Simulation summary

1. CdNiCl4 (C2/m), +1.2% uniaxial strain along [010]: DFT-LDA largest spin moment on one atom 1.376 μB, energy relative to the unstrained cell 0.661 meV/atom, uniaxial stress, positive in tension 0.868 GPa
2. GeCrTe3, 2D form, in-plane ε_xx = ε_yy = +1.6%: rSCAN largest spin moment on one atom 3.258 μB
3. CrLuO3 (Pnma, no. 62): PBE0 (remark: not the ground state) largest spin moment on one atom 2.421 μB [observed: ordered moment 2.51 μB (for Cr, 4.2 K)]
4. TiHfNi2O6 (R3, no. 146), under biaxial strain of +1.6% in the (0001) plane, other dimensions fixed: GGA-PBEsol largest spin moment on one atom 1.531 μB
5. V2TiHfO8 (Imm2, no. 44): HSE largest spin moment on one atom 0.788 μB
6. Mn2P2S3Se3 (Cm, no. 8): DFT-LDA largest spin moment on one atom 4.414 μB [observed: MnPS1.5Se1.5 (alloy, layered rhombohedral, MnPSe3 type, R-3): ordered moment 4.37 μB (for Mn, 15 K, neutron magnetic PDF)]
7. AlMnF5 (Cmcm, no. 63): PBE+U largest spin moment on one atom 4.690 μB [observed: AlMnF5 (phase not stated): ordered moment 4.05 μB (for Mn, 1.2 K)]
8. V2SSe3, 2D form, in the unit cell of W2SSe3: GGA-PBEsol largest spin moment on one atom 0.829 μB
9. MoTiMn2O7 (Cm, no. 8), in the unit cell of Mn2GeMoO7: GGA-PBEsol largest spin moment on one atom 3.784 μB
10. tetragonal perovskite VPbO3, under biaxial strain of +1.5% in the (001) plane: GGA-PBEsol largest spin moment on one atom 0.887 μB, energy relative to the unstrained cell 2.931 meV/atom, mean in-plane stress, positive in tension 2.175 GPa
11. Ag2ReCl6 (R-3, no. 148): HSE06@PBE largest spin moment on one atom 2.139 μB
12. Cr2F5 (C2/c, no. 15), [010] axis strained uniaxially by -2.25%: HSEsol largest spin moment on one atom 3.748 μB [observed: unstrained Cr2F5 (C2/c): ordered moment 2.66 μB (for Cr, 2 K, neutron powder diffraction)]